We ran HSEsol on beta-SnSe (remark: doubtful: the k-points may have missed a band edge, or a crossing of bands) and found that its calculated energy gap is 0.70 eV. In the lab, SnSe (orthorhombic distorted rock salt) shows a band gap of 0.9 eV (300 K, indirect).
When Al3 As7 Ga3 In1 (R3m, rhombohedral) (biaxial ε_∥ = -2.25%, (0001) plane) is calculated with DFT (PBEsol), the calculated energy gap is 0.40 eV.
When Ga6 O12 S1 Sr4 (I-43m, cubic) is calculated with HSE06 hybrid DFT, the calculated energy gap is 3.83 eV.
We ran HSE06 hybrid DFT on Ag3 Au1 Cd2 O8 (P-1, triclinic) ((010)-plane biaxial strain: -3.6%, cell clamped out of plane) and found that its calculated energy gap is 2.16 eV.
When Ge2 Ta1 (Pnma, orthorhombic) (uniaxial [100] strain of +1.5%, laterally clamped) is calculated with HISS, the calculated energy gap is 0.00 eV. Measurements on unstrained Ge2 Ta1 (phase not stated) find a band gap of 0 eV (metallic, no gap).
When Mo1 Ta1 W5 (Fmm2, orthorhombic) ((001)-plane biaxial strain: -4.5%, cell clamped out of plane) is calculated with HSE06 hybrid DFT, the calculated energy gap is 0.00 eV.
When LiSr4TaNb2O12 (I4/mmm) is calculated with MN15, the calculated energy gap is 5.92 eV.
We ran optB88-vdW on C6H9BrN2Se2 (C2/c) and found that its calculated energy gap is 2.23 eV.
When N (P-1) is calculated with B3PW91, the calculated energy gap is 9.26 eV. As measured, N2 (Pa-3) has an optical gap of 8.5 eV (film, 6 K, VUV absorption).
We ran HSE06 hybrid DFT on Ga1 S1 (Fm-3m, cubic) (in the unit cell of GaSe) and found that its calculated energy gap is 0.00 eV. Experiment gives unstrained Ga1 S1 (2H beta layered hexagonal, P63/mmc) a band gap of 2.58 eV (300 K, optical absorption).
When wolframite-type NiMoO4 (at a pressure of 10 GPa) is calculated with DFT (PBEsol), the calculated energy gap is 0.00 eV. Measurements on NiMoO4 (P2/c) at ambient pressure find a band gap of 1.7 eV (polycrystal, 295 K, optical reflectance edge).
We ran PBE0 on Ba1 Cu1 F1 Se1 (P4/nmm, tetragonal) and found that its calculated energy gap is 3.24 eV. In the lab, it shows a band gap of 3.0 eV (optical measurement).
We ran TM on Ga2 Ge2 Te5 (P-3m1, trigonal) and found that its calculated energy gap is 0.00 eV.
We ran r2SCAN+rVV10 on Cu1 V5 (P4/mmm, tetragonal) (in the unit cell of Nb5Cu) and found that its calculated energy gap is 0.00 eV.
We ran DD-r2SCANH on C8H8BrNO2 (P2_1, monoclinic) (+2.25% [100]/[010] shear strain) and found that its calculated energy gap is 4.85 eV.
We ran PBEsol+DMFT on Ba1 Ge3 Ni1 (I4mm, tetragonal) and found that its calculated energy gap is 0.00 eV.
We ran DFT (PBEsol) on Cu1 In3 Sb3 (Fmm2, orthorhombic) and found that its calculated energy gap is 0.00 eV.
When C4 Fe1 N6 (P4_2/mnm, tetragonal) is calculated with HSE06 hybrid DFT, the calculated energy gap is 3.43 eV.
We ran r2SCAN0 on InVO4-V (biaxial ε_∥ = +2.4%, (001) plane) and found that its calculated energy gap is 4.03 eV.
When Al3 Ca3 O14 Sb1 Sn2 (P321, trigonal) is calculated with r2SCAN0, the calculated energy gap is 5.53 eV.
When Al4 As3 Ga2 P3 (Pm, monoclinic) ((001)-plane biaxial strain: -1.5%, cell clamped out of plane) is calculated with r2SCAN meta-GGA, the calculated energy gap is 1.48 eV.
When C6H10O6 (C2) (at 6 GPa) is calculated with PBEsol+D3, the calculated energy gap is 3.80 eV.
We ran r2SCAN meta-GGA on Nb2 Se3 (P2_1/m, monoclinic) (biaxial ε_∥ = +1.2%, (100) plane) and found that its calculated energy gap is 0.00 eV. As measured, unstrained Nb2 Se3 (P21/m) has a band gap of 0 eV (a metal, no gap).
When Ni2CuAl4 (R3m) is calculated with BEEF-vdW, the calculated energy gap is 0.00 eV.
We ran HSE06 hybrid DFT on Fe1 Mn3 Pd3 (P1, triclinic) and found that its calculated energy gap is 0.00 eV.
We ran DD-r2SCANH on C4HN5 (P2_1/c, monoclinic) ((010)-plane biaxial strain: +2.4%, cell clamped out of plane) and found that its calculated energy gap is 7.16 eV.
We ran HSE06 hybrid DFT on Ti5Al11 (P4mm) (+3.6% uniaxial strain along [110]) and found that its calculated energy gap is 0.00 eV.
We ran PBEsol+SOC on In8 Pt6 Si1 (R-3, rhombohedral) and found that its calculated energy gap is 0.00 eV.
We ran HSE06 hybrid DFT on Pt1 S10 Sn4 (P-3m1, trigonal) and found that its calculated energy gap is 1.38 eV.
We ran HISS on Al6 Sc1 Y2 Zn6 (Fmmm, orthorhombic) (uniaxial [001] strain of +2.4%, laterally clamped) and found that its calculated energy gap is 0.00 eV.
When Be1 Hg4 Se5 (I-4, tetragonal) (biaxial ε_∥ = -1.6%, (100) plane) is calculated with HSE06 hybrid DFT, the calculated energy gap is 0.57 eV.
We ran HSE06 hybrid DFT on Ag1 Ni2 S4 (P2/m, monoclinic) (at a pressure of 3 GPa) and found that its calculated energy gap is 0.00 eV.